Calculated properties

Within r2SCAN, monoclinic NpAgLi2Se4 (P2/m, monoclinic) is found to have a theoretical VBM–CBM gap of 0.0 eV.

Within r2SCAN, TiSnS2 (P63/mmc) is found to have a T_lum (film thickness 10 nm) of 33 %.

Within r2SCAN, 193Ir Mössbauer spectroscopy of orthorhombic Ir2Rh2Fe (Immm, orthorhombic) is found to have a nuclear quadrupole splitting of Ir of -0.82 mm/s, a principal EFG component V_zz at the Ir site of -4.97 ×10²¹ V/m² and an Ir quadrupolar asymmetry parameter η_Q of 0.68.

rhombohedral TiMgN2 (R-3m, rhombohedral) was studied in HSE06 + SOC, where its S (undoped, τ ∝ 1/DOS, 600 K) equals 87 uV/K.

chalcopyrite copper aluminum selenide (I-42d, tetragonal) (using the r²SCAN-relaxed structure) was studied in G₀W₀@r2SCAN, plus r2SCAN's shift by spin-orbit coupling, where its theoretical VBM–CBM gap equals 2.4 eV. When CuAlSe2 (I-42d) is measured, the band gap is 2.5 eV (optical absorption and thermoreflectance).

Cl on O's site in Cd3SiO5 (P4/nmm) (site 2c at 0.25 0.25 0.89, in the growth that favours it most) was studied in r2SCAN with HSE06 band edges (remark: further charges may be stable; Its formation energy is below zero at every Fermi level, so either the crystal takes up this defect in bulk, or a competing phase that would limit it isn't listed), where its defect formation enthalpy with the Fermi energy at midgap equals -1.36 eV.

the 2D heterostructure MoSe2/BiClTe was studied in r2SCAN+rVV10 with HSE06 band edges, where its electron barrier from BiClTe into MoSe2 equals 0.714 eV.

tetragonal GaPt9Mn2 (P4/mmm, tetragonal) was studied in r2SCAN + SOC, where its orbital magnetic moment of manganese with spins along c equals 0.022 μ_B and its μ_orb of Mn (spins ∥ a) equals 0.025 μ_B.